DFT results

With r²SCAN, we obtain for Ca2Si (space group Fm-3m) a volume of 30.7 Å³ per atom.
In experiments on InTe (Fm-3m), the volume is 29.22 Å³/atom (diffraction). With SevenNet-l3i5 (machine-learned potential), we obtain for tetragonal indium(II) telluride a volume of 33.9 Å³ per atom.
With SevenNet-0 (machine-learned potential), we obtain for ordered Cs0.5K1.5PbO3 (space group Pm) a volume of 21.0 Å³ per atom.
With GGA-PBE, we obtain for AlInPAs (space group Cm) a volume of 24.7 Å³ per atom.
With SevenNet-l3i5 (machine-learned potential), we obtain for ordered Al0.5Ga0.5Sb (space group P-4m2) a volume of 29.9 Å³ per atom.
With GGA-PBEsol, we obtain for Ba2SrPbF4Cl2I2 (space group Pm) a volume of 24.4 Å³ per atom.
Experiment gives Ca2AuN (Cmcm) a volume of 19.89 Å³/atom (diffraction). Calculations on calcium gold nitride (Ca2AuN) (space group Cmcm) with PET-OMAD-S (machine-learned potential) yield a volume of 19.1 Å³ per atom.
With r2SCAN+D3(BJ), we obtain for HfSeS (space group Cm) a volume of 23.8 Å³ per atom.
With revPBE, we obtain for B2 TaMo a volume of 17.0 Å³ per atom.
In the lab, SnSe2 (P-3m1) shows a volume of 25.74 Å³/atom (diffraction). With PBE+D3(BJ), we obtain for 1T-stannic selenide a volume of 25.6 Å³ per atom.
With GGA-PBEsol, we obtain for Al2CS (space group R3m) a volume of 15.4 Å³ per atom.
Calculations on zirconium molybdenum telluride (ZrMoTe8) (space group P422) with GGA-PBEsol yield a volume of 28.5 Å³ per atom.
When C (Fd-3m) is measured, the volume is 5.67 Å³/atom (313 K, diffraction). Calculations on diamond (carbon) with GGA-PBE yield a volume of 5.8 Å³ per atom.
In the lab, VO2 (P42/mnm) shows a volume of 9.77 Å³/atom (diffraction). With MACE-MPA-0 (machine-learned potential), we obtain for rutile vanadium(IV) oxide (remark: doubtful: it relaxed to a cell whose proportions differ from the given one's by over 8%) a volume of 10.3 Å³ per atom.
With GGA-PBEsol, we obtain for Li4SrCaNb4O14 (space group Amm2) a volume of 11.5 Å³ per atom.
Calculations on intermetallic RuIr (space group Pmmn) with GGA-PBE yield a volume of 14.1 Å³ per atom.